cubic CdRh (space group P2_13)
functional: r2SCAN
mass density: 10.62 g cm⁻³
average nearest-neighbor distance: 2.714 Å
lattice parameter a: 5.125 Å
mean Cd-site bond distance (CN = 13): 2.940 Å

rhombohedral AlSe (space group R3m)
functional: r2SCAN+D3(BJ)
mass density: 3.540 g cm⁻³
average nearest-neighbor distance: 2.442 Å
lattice parameter a: 3.739 Å
lattice parameter c: 24.62 Å
mean Al-site bond distance (CN = 4): 2.474 Å

orthorhombic Zn2MgTe3 (space group Imm2)
functional: HSE06
mass density: 4.871 g cm⁻³
average nearest-neighbor distance: 2.682 Å
lattice parameter a: 4.408 Å
unit-cell edge length b: 13.27 Å
lattice parameter c: 6.271 Å
mean Mg-site bond distance (CN = 4): 2.786 Å

monoclinic Pt5Pd (space group C2/m)
functional: r2SCAN
mass density: 19.69 g cm⁻³
average nearest-neighbor distance: 2.766 Å
lattice parameter a: 12.12 Å
unit-cell edge length b: 2.776 Å
lattice parameter c: 5.569 Å
β angle of the conventional unit cell: 103.1 deg

orthorhombic Mg2Sr2SiGe (space group Pmc2_1)
functional: r2SCAN
mass density: 3.515 g cm⁻³
average nearest-neighbor distance: 2.947 Å
lattice parameter a: 4.609 Å
unit-cell edge length b: 8.498 Å
lattice parameter c: 7.828 Å
mean separation ⟨d⟩ between silicon and its 9 closest neighbors: 3.104 Å

triclinic Pb5SnO8 (space group P-1)
functional: r2SCAN+rVV10
mass density: 8.604 g cm⁻³
average nearest-neighbor distance: 2.127 Å
lattice parameter a: 5.165 Å
unit-cell edge length b: 5.800 Å
lattice parameter c: 8.340 Å
mean separation ⟨d⟩ between tin and its 3 closest neighbors: 2.059 Å

monoclinic Sc3In2P2N3 (space group C2/m)
functional: r2SCAN
mass density: 4.964 g cm⁻³
average nearest-neighbor distance: 2.307 Å
lattice parameter a: 11.36 Å
unit-cell edge length b: 3.313 Å
lattice parameter c: 9.196 Å
β angle of the conventional unit cell: 115.0 deg

rock-salt BaO (space group Fm-3m), +1% biaxial strain in the (001) plane
functional: r2SCAN
mass density: 5.905 g cm⁻³
average nearest-neighbor distance: 2.752 Å
minimum distance from O to its nearest neighbors: 2.752 Å
distance from oxygen to the furthest atom in its first coordination sphere: 2.799 Å
out-of-plane strain normal to (001): -0.703 %
expt.: unstrained BaO (cubic, Fm-3m): density 5.992 g/cm³ (single crystal, 298 K)

cubic TiZr3C (space group Pm-3m)
functional: r2SCAN
mass density: 5.821 g cm⁻³
average nearest-neighbor distance: 2.472 Å
lattice parameter a: 4.565 Å
mean C-site bond distance (CN = 6): 2.283 Å

rhombohedral AuAgLa2 (space group R-3m)
functional: r2SCAN
mass density: 7.904 g cm⁻³
average nearest-neighbor distance: 3.115 Å
lattice parameter a: 4.212 Å
lattice parameter c: 23.91 Å
mean Ag-site bond distance (CN = 6): 3.203 Å

orthorhombic ZrHfGe2O8 (space group Cmmm)
functional: r2SCAN
mass density: 6.810 g cm⁻³
average nearest-neighbor distance: 1.933 Å
lattice parameter a: 6.510 Å
unit-cell edge length b: 6.658 Å
lattice parameter c: 6.109 Å
mean Zr-site bond distance (CN = 6): 2.080 Å

LiIn3Sb2Te2 (space group P-4m2)
functional: r2SCAN
mass density: 5.151 g cm⁻³
average nearest-neighbor distance: 2.801 Å
lattice parameter a: 4.593 Å
lattice parameter c: 12.99 Å
mean Li-site bond distance (CN = 4): 2.762 Å

tetragonal NiCuLaGe2 (space group I-4m2)
functional: r2SCAN
mass density: 7.640 g cm⁻³
average nearest-neighbor distance: 2.583 Å
lattice parameter a: 4.206 Å
lattice parameter c: 9.984 Å
mean Ni-site bond distance (CN = 4): 2.416 Å

monoclinic Zn4Be2Se2Te3S (space group Cm)
functional: HSE06
mass density: 5.079 g cm⁻³
average nearest-neighbor distance: 2.361 Å
lattice parameter a: 20.93 Å
unit-cell edge length b: 4.038 Å
lattice parameter c: 6.992 Å
β angle of the conventional unit cell: 109.5 deg

rhombohedral ordered Ba0.5Ca0.5Te (space group R3m)
functional: r2SCAN
mass density: 4.724 g cm⁻³
average nearest-neighbor distance: 3.296 Å
lattice parameter a: 4.657 Å
lattice parameter c: 24.30 Å
mean Ca-site bond distance (CN = 6): 3.241 Å

tetragonal HgTa8 (space group I4/mmm)
functional: r2SCAN
mass density: 16.68 g cm⁻³
average nearest-neighbor distance: 2.843 Å
lattice parameter a: 9.745 Å
lattice parameter c: 3.455 Å
mean Hg-site bond distance (CN = 14): 3.086 Å

K2TiRuC6 (space group Fm-3m)
functional: r2SCAN
mass density: 3.586 g cm⁻³
average nearest-neighbor distance: 2.208 Å
lattice parameter a: 8.214 Å
mean C-site bond distance (CN = 2): 2.053 Å

Ba2MgTeO6 (space group Fm-3m)
functional: HSE06
mass density: 6.497 g cm⁻³
average nearest-neighbor distance: 2.135 Å
lattice parameter a: 8.114 Å
mean Ba-site bond distance (CN = 12): 2.871 Å

cubic AlFrO2 (space group Fd-3m)
functional: PBEsol
mass density: 6.854 g cm⁻³
average nearest-neighbor distance: 2.175 Å
lattice parameter a: 8.176 Å
mean Al-site bond distance (CN = 4): 1.770 Å

tetragonal Au4Rb2K4BrCl (space group I-4m2)
functional: r2SCAN
mass density: 5.430 g cm⁻³
average nearest-neighbor distance: 3.397 Å
lattice parameter a: 5.608 Å
lattice parameter c: 23.93 Å
mean separation ⟨d⟩ between rubidium and its 8 closest neighbors: 3.474 Å
mean separation ⟨d⟩ between potassium and its 8 closest neighbors: 3.426 Å

orthorhombic ZnCuTi2 (space group Cmmm)
functional: r2SCAN
mass density: 6.243 g cm⁻³
average nearest-neighbor distance: 2.667 Å
mean separation ⟨d⟩ between copper and its 8 closest neighbors: 2.645 Å

cubic SnAlPt (space group F-43m)
functional: r2SCAN
mass density: 9.650 g cm⁻³
average nearest-neighbor distance: 2.670 Å
mean separation ⟨d⟩ between tin and its 4 closest neighbors: 2.670 Å
mean separation ⟨d⟩ between aluminum and its 4 closest neighbors: 2.670 Å

wurtzite BeO
functional: r2SCAN
mass density: 3.019 g cm⁻³
average nearest-neighbor distance: 1.645 Å
lattice parameter a: 2.694 Å
lattice parameter c: 4.376 Å
minimum nearest-neighbour distance for Be: 1.645 Å
expt.: density 3.01 g/cm³ (α), a = 2.698, c = 4.38 Å (hexagonal)

L21 SnMnCo2
functional: r2SCAN
mass density: 9.188 g cm⁻³
average nearest-neighbor distance: 2.577 Å
lattice parameter a: 5.951 Å
mean Mn-site bond distance (CN = 8): 2.577 Å
expt.: a = 6 Å (L2_1 full Heusler)